Compound; Symmetry; Case; Functional; Result; lab value
ordered Hf0.5Ti0.5Sb0.5P0.5; P63mc; point defect Cl_P, 1 of 8 replaced; DFT (PBE); "a-axis length 3.743 Å; lattice parameter c 12.86 Å; average bond length at the dopant site (6 nearest neighbors) 2.622 Å; ΔV_atom/V_atom 0.330 %"; -
SnGe5; P3m1; -; DFT (PBE); "a-axis length 4.184 Å; lattice parameter c 10.27 Å; mass density 5.138 g cm⁻³; mean nearest-neighbor separation 2.525 Å; minimum pair distance r_min (H atoms omitted) 2.491 Å"; -
Hf3N4; Fd-3m; -; DFT (PBEsol); "a-axis length 8.984 Å; mass density 10.84 g cm⁻³; mean nearest-neighbor separation 2.099 Å; average distance from Hf to its 4 nearest neighbors 2.141 Å"; Hf3N4 (cubic (c-Hf3N4), I-43d): density = 13.06 g/cm³
Mo3ReS6Se2; Cm; -; PBE+D3(BJ); "a-axis length 25.06 Å; b-axis lattice constant 3.159 Å; lattice parameter c 5.511 Å; angle between the a and c axes of the conventional cell 102.4 °"; -
SrZn2P2; P-3m1; point defect Au_Zn, 1 of 12 replaced; DFT (r2SCAN); "a-axis length 4.083 Å; lattice parameter c 7.142 Å; average bond length at the dopant site (4 nearest neighbors) 2.576 Å; ΔV_atom/V_atom 0.552 %"; -
Si3H; -; isolated sheet; DFT (PBEsol); "a-axis length 3.841 Å; geometric thickness (center to center of the outermost atoms) 10.07 Å"; -
Zn3SeTe2; Cmc21; -; DFT (PBE); "a-axis length 4.262 Å; b-axis lattice constant 22.08 Å; lattice parameter c 6.992 Å"; -
ordered Al0.75Ga0.25Sb0.5As0.5; Fmm2; -; DFT (PBE); "a-axis length 8.455 Å; b-axis lattice constant 8.473 Å; lattice parameter c 11.97 Å"; -
LiIn3; Pm-3m; -; DFT (r2SCAN); "a-axis length 4.505 Å; mass density 6.382 g cm⁻³; mean nearest-neighbor separation 3.185 Å; average distance from In to its 12 nearest neighbors 3.185 Å"; -
Li2Pd3SN8; R-3m; -; DFT (PBE); "a-axis length 6.100 Å; lattice parameter c 14.15 Å; mass density 5.214 g cm⁻³; mean nearest-neighbor separation 1.896 Å; average distance from Pd to its 6 nearest neighbors 2.064 Å"; -
HfPdSi; Pnma; -; DFT (PBE); "a-axis length 6.604 Å; b-axis lattice constant 3.883 Å; lattice parameter c 7.608 Å; mass density 10.66 g cm⁻³; mean nearest-neighbor separation 2.574 Å; minimum nearest-neighbour distance 2.490 Å"; a = 6.57, b = 3.874, c = 7.565 Å (diffraction, on the paper's own axes)
ordered Sn0.5Ge0.25Si0.25O2; C2/m; point defect Bi_Sn, 1 of 6 replaced; DFT (LDA); "a-axis length 9.063 Å; b-axis lattice constant 6.035 Å; lattice parameter c 4.554 Å; average bond length at the dopant site (6 nearest neighbors) 2.153 Å; ΔV_atom/V_atom 2.385 %"; -
SnCd2Se2Te; P3m1; point defect S_Se (next to 3 Cd and 3 Sn), 1 of 8 replaced; DFT (PBEsol); "a-axis length 4.137 Å; lattice parameter c 10.06 Å; average bond length at the dopant site (6 nearest neighbors) 2.834 Å; ΔV_atom/V_atom -0.841 %"; -
zinc-blende CdTe; F-43m; In substituting for Cd, 1 in 16; DFT (PBEsol); "a-axis length 6.524 Å; average bond length at the dopant site (4 nearest neighbors) 2.918 Å; ΔV_atom/V_atom 1.284 %"; -
Hf3TiS8; P-3m1; -; PBE+D3(BJ); "a-axis length 7.092 Å; lattice parameter c 5.695 Å; mass density 5.623 g cm⁻³; mean nearest-neighbor separation 2.480 Å; mean interlayer distance 5.695 Å"; -
In2AlN3; P3m1; point defect Ge_Al, 1 of 4 replaced; DFT (PBEsol); "a-axis length 3.390 Å; lattice parameter c 8.413 Å; average bond length at the dopant site (4 nearest neighbors) 1.986 Å; ΔV_atom/V_atom 1.382 %"; -
MgCl2; -; isolated sheet; DFT (PBEsol); "a-axis length 3.613 Å; mean nearest-neighbor separation 2.497 Å; geometric thickness (center to center of the outermost atoms) 2.744 Å; average distance from Cl to its 3 nearest neighbors 2.497 Å"; -
Ba2ZrSnO6; P4/mmm; Sb substituting for Sn, 1 in 4; DFT (PBE); "a-axis length 4.220 Å; lattice parameter c 8.400 Å; average bond length at the dopant site (6 nearest neighbors) 2.080 Å; ΔV_atom/V_atom 1.001 %"; -
InCu3O2; R-3m; -; DFT (PBE); "a-axis length 5.935 Å; lattice parameter c 9.822 Å"; -
ordered Sn0.5Ge0.5Bi2Se4; -; point defect Pb_Bi (site 3 of 4) in a sheet, doped with 25% lead; DFT (r2SCAN); "a-axis length 4.084 Å; b-axis lattice constant 7.128 Å; geometric thickness (center to center of the outermost atoms) 10.78 Å; average bond length at the dopant site (6 nearest neighbors) 3.091 Å; per-atom area change ΔA/A0 -0.255 %"; -
NaMgBO3; C2/c; point defect Li_Na, 1 of 6 replaced; DFT (r2SCAN); "a-axis length 4.982 Å; b-axis lattice constant 8.788 Å; lattice parameter c 5.478 Å; average bond length at the dopant site (8 nearest neighbors) 2.403 Å; ΔV_atom/V_atom -0.873 %"; -
B20 PtAl; -; point defect Ga_Al, 1 of 16 replaced; DFT (PBE); "a-axis length 4.919 Å; average bond length at the dopant site (7 nearest neighbors) 2.652 Å; ΔV_atom/V_atom 0.199 %"; -
Pb2SSe; P4/mmm; -; DFT (PBE); "a-axis length 4.327 Å; lattice parameter c 6.114 Å; mass density 7.623 g cm⁻³; mean nearest-neighbor separation 3.057 Å; minimum nearest-neighbour distance 3.057 Å"; -
ZrSnS4; -; isolated sheet; DFT (PBEsol); "a-axis length 3.629 Å; b-axis lattice constant 6.379 Å; mean nearest-neighbor separation 2.547 Å; geometric thickness (center to center of the outermost atoms) 2.931 Å; average distance from S to its 3 nearest neighbors 2.569 Å"; -